Calculated properties

crystal & space group & case & functional & remark & result & experiment \\
\hline
Nd3HoZr4O14 & R-3m & - & r2SCAN meta-GGA & 4f moments left out & net magnetization 0.00 μB per atom & - \\
Pd3 Sb1 & Pmma, #51 & - & r2SCAN meta-GGA & - & density ρ 11.29 g/cm³; energy above the convex hull of competing phases 40 meV atom⁻¹; cohesive energy 4.10 eV/atom; electronic density of states at the Fermi level N(E$_{F}$) 0.53 per eV per atom & - \\
rhombohedral CuTi$_{2}$S$_{4}$ & - & - & r2SCAN meta-GGA & - & E$_{f}$ -1.34 eV/atom & - \\
Ge1 Nb1 Zr1 & Pnma, #62 & - & r2SCAN meta-GGA & - & computed energy gap 0.00 eV & - \\
MgZnSeS & P3m1 & - & r²SCAN+rVV10 & - & computed energy gap 2.58 eV & - \\
HfW31 & Fm-3m & - & r2SCAN meta-GGA & - & shear elastic modulus 156 GPa; modulus of elasticity in tension 401 GPa & - \\
Ca1 O2 & C2/c, #15 & - & r2SCAN meta-GGA & - & density ρ 3.24 g/cm³; energy above the convex hull of competing phases -5 meV atom⁻¹; cohesive energy 4.75 eV/atom & Ca1 O2 (I4/mmm): density 3.23 g/cm³ \\
cubic PbTiO3 & Pm-3m & - & vdW-DF-cx & - & density ρ 8.31 g/cm³; energy above the convex hull of competing phases 12 meV atom⁻¹ & PbTiO3 (P4mm): density 7.9 g/cm³ (single crystal) \\
Ba1 O6 Pb1 Ti2 & I4mm, #107 & - & G0W0@r²SCAN & - & computed fundamental band gap from G₀W₀ 3.69 eV & - \\
InGaSe2 & P3m1 & - & an optimally tuned hybrid with spin-orbit coupling & - & computed energy gap 0.96 eV & - \\
Ag1 Cd1 Cu1 Ge1 Se4 & I$\bar{4}$, #82 & - & HSE06 hybrid DFT & - & computed direct band gap 0.82 eV; computed E$_{g}$^SOC 0.73 eV & - \\
Cu3SbSe3 & Pnma & neutral Cu vacancy & r2SCAN meta-GGA & - & vacancy-induced Δμ$_{tot}$ 0.00 μ_B & - \\
Ca7 O16 V8 Zn1 & C2/m, #12 & - & r2SCAN meta-GGA & - & maximum local moment m$_{max}$ 2.13 μ_B; spontaneous magnetization 0.00 T; energy change from FM to the most stable non-FM ordering -186 meV per magnetic atom & - \\
Cd4 S1 Se2 Te1 & I$\bar{4}$2m, #121 & Cl on the S site (Cl$_\text{S}$) & a hydrogen-like model (on r²SCAN+rVV10's band mass) & a hydrogen-like estimate & HSE06 donor charge transition level below the conduction band minimum 0.02 eV; HSE06 depth of the defect's deepest level from the nearer band edge 0.02 eV & - \\
Ti2Ta3B6 & Cmmm & (111) surface & r2SCAN meta-GGA & - & work function Φ 4.32 eV & - \\
Be15 Ge16 P32 Tl1 & P$\bar{4}$, #81 & - & r2SCAN meta-GGA & - & shear elastic modulus 60 GPa; modulus of elasticity in tension 148 GPa & - \\
Nb5 O17 Ra5 & Immm, #71 & - & r2SCAN meta-GGA & - & net magnetization 0.00 μB per atom & - \\
Ag1 Se1 Tl1 & Pnma, #62 & - & r²SCAN+rVV10 & - & average volume per atom 24.2 A^3/atom & volume 25.11 Å³/atom (diffraction) \\
Ag1 Mg1 Y1 (21$\bar{3}$1) & P$\bar{6}$2m, #189 & - & r2SCAN meta-GGA & - & surface energy σ 1.11 J m⁻² & - \\
O6 Ti1 V2 (010) & Cm, #8 & - & r²SCAN+U+rVV10 & - & surface energy σ 1.04 J m⁻² & - \\
Ba24Bi15VO64 & R3m & - & r2SCAN meta-GGA & - & net magnetization 0.00 μB per atom & - \\
Sc3Ru3BP2 & P-62m & - & r2SCAN meta-GGA & - & net magnetization 0.00 μB per atom & - \\
K1 O8 V3 & P2$_{1}$/m, #11 & - & DD-RSH-CAM & - & computed E$_{g}$^dir − E$_{g}$ (DD-RSH-CAM) 0.18 eV & - \\
Na2 Ni1 O2 & Cmc2$_{1}$, #36 & - & r²SCAN+U & - & net magnetization 0.00 μB per atom & - \\